| Compound | Symmetry | Theory | Remark | Result | experiment |
|---|---|---|---|---|---|
| MnPtSi | Pnma | GGA-PBE | - | largest atomic moment 3.08 μB; magnetisation 0.83 T; size of the spin polarisation at Fermi level 16 %; lead of parallel spins over the best other order 111 meV per magnetic atom | saturation moment per atom = 0.9667 μB (powder, in a saturating field, 1.8 K, SQUID magnetometry) |
| hexagonal FeCN2 | P63/mmc | r2SCAN meta-GGA | - | largest atomic moment 3.36 μB; magnetisation 0.00 T | - |
| Li4AgCrCl8 | Cmmm | r2SCAN+U | the magnetic order is undecided | largest atomic moment 2.76 μB; magnetisation 0.13 T; lead of parallel spins over the best other order 0.0 meV per magnetic atom | - |
| cubic NiFeTi2 | Fm-3m | r2SCAN meta-GGA | - | largest atomic moment 1.59 μB; magnetisation 0.23 T; size of the spin polarisation at Fermi level 22 %; lead of parallel spins over the best other order 15 meV per magnetic atom | - |
| monoclinic NbEu2LaO6 | P21/c | r2SCAN meta-GGA | - | largest atomic moment 6.62 μB; magnetisation 0.00 T; lead of parallel spins over the best other order -2 meV per magnetic atom | - |
| triclinic Cr7Fe3O16 | P1 | r2SCAN+U | - | largest atomic moment 3.94 μB; magnetisation 0.18 T; lead of parallel spins over the best other order -63 meV per magnetic atom | - |
| perovskite MnRbF3 | - | r2SCAN+U | - | largest atomic moment 4.26 μB; magnetisation 0.00 T; lead of parallel spins over the best other order -29 meV per magnetic atom | - |
| monoclinic Fe2Se3 | C2/m | r2SCAN meta-GGA | - | largest atomic moment 3.21 μB; magnetisation 0.00 T; lead of parallel spins over the best other order -412 meV per magnetic atom | - |
| tetragonal FeNa2P | P4/nmm | r2SCAN meta-GGA | - | largest atomic moment 2.65 μB; magnetisation 0.00 T; size of the spin polarisation at Fermi level 0.0 %; lead of parallel spins over the best other order -230 meV per magnetic atom | - |
| triclinic VTiMn2O6 | P1 | r2SCAN+U | - | largest atomic moment 4.11 μB; magnetisation 0.00 T; lead of parallel spins over the best other order -14.9 meV per magnetic atom | - |
| triclinic TcMoNa2O6 | P-1 | r2SCAN meta-GGA | - | largest atomic moment 1.25 μB; magnetisation 0.00 T; size of the spin polarisation at Fermi level 0.0 %; lead of parallel spins over the best other order -198.2 meV per magnetic atom | - |
| orthorhombic Ti2SrO4 | Cmcm | r2SCAN+U | - | largest atomic moment 0.65 μB; magnetisation 0.00 T; lead of parallel spins over the best other order -93 meV per magnetic atom | - |
| orthorhombic Ce2Si3 | Cmcm | GGA-PBE | - | largest atomic moment 0.68 μB; magnetisation 0.00 T; size of the spin polarisation at Fermi level 0.0 %; lead of parallel spins over the best other order -2 meV per magnetic atom | - |
| tetragonal Mn2CsP2 | I4/mmm | r2SCAN+rVV10 | - | largest atomic moment 3.47 μB; magnetisation 0.00 T; size of the spin polarisation at Fermi level 0.0 %; lead of parallel spins over the best other order -257 meV per magnetic atom | ordered moment = 2.94 μB (for Mn, 3.5 K, neutron powder diffraction) |
| monoclinic CoBa2GeO6 | C2 | r2SCAN+U | - | largest atomic moment 0.96 μB; magnetisation 0.00 T; lead of parallel spins over the best other order -6.1 meV per magnetic atom | - |
| hexagonal Mn3Si | P63/mmc | GGA-PBE | - | largest atomic moment 1.70 μB; magnetisation 0.00 T; size of the spin polarisation at Fermi level 0.0 %; lead of parallel spins over the best other order -71 meV per magnetic atom | Mn3Si (DO3, Fm-3m): ordered moment = 0.19 μB (for Mn, A,C site) |
| tetragonal TcPbO4 | I41/a | r2SCAN meta-GGA | - | largest atomic moment 0.40 μB; magnetisation 0.00 T; size of the spin polarisation at Fermi level 0.0 %; lead of parallel spins over the best other order -14.6 meV per magnetic atom | - |
| trigonal Cr2CCl2 | P-3m1 | r2SCAN+rVV10 | - | largest atomic moment 2.37 μB; magnetisation 0.00 T; lead of parallel spins over the best other order -378 meV per magnetic atom | - |
| cubic NiFe7N2 | Fm-3m | r2SCAN meta-GGA | - | largest atomic moment 3.10 μB; magnetisation 2.11 T; size of the spin polarisation at Fermi level 42 %; lead of parallel spins over the best other order 87 meV per magnetic atom | - |
| monoclinic Re2FeMnO8 | Cm | r2SCAN+U | - | largest atomic moment 3.99 μB; magnetisation 0.00 T; lead of parallel spins over the best other order -63 meV per magnetic atom | - |
| rhombohedral VLiBr3 | R-3c | GGA-PBE | - | largest atomic moment 2.54 μB; magnetisation 0.28 T; lead of parallel spins over the best other order 5 meV per magnetic atom | - |
| Mn2CuBe6 | P-3m1 | r2SCAN meta-GGA | - | largest atomic moment 3.34 μB; magnetisation 0.00 T; size of the spin polarisation at Fermi level 0.0 %; lead of parallel spins over the best other order -53 meV per magnetic atom | - |
| MgZrFe4 | F-43m | r2SCAN meta-GGA | - | largest atomic moment 2.51 μB; magnetisation 1.07 T; size of the spin polarisation at Fermi level 70 %; lead of parallel spins over the best other order 65 meV per magnetic atom | - |
| monoclinic ReFeCa2O6 | P21/c | r2SCAN+U | - | largest atomic moment 3.44 μB; magnetisation 0.30 T; lead of parallel spins over the best other order 32 meV per magnetic atom | ordered moment = 4.2 μB (monoclinic double perovskite, low-temperature phase 2, for Fe, 2 K, neutron powder diffraction), saturation moment per atom = 0.312 μB (polycrystal, 4 K, extraction magnetometry at 30 T) |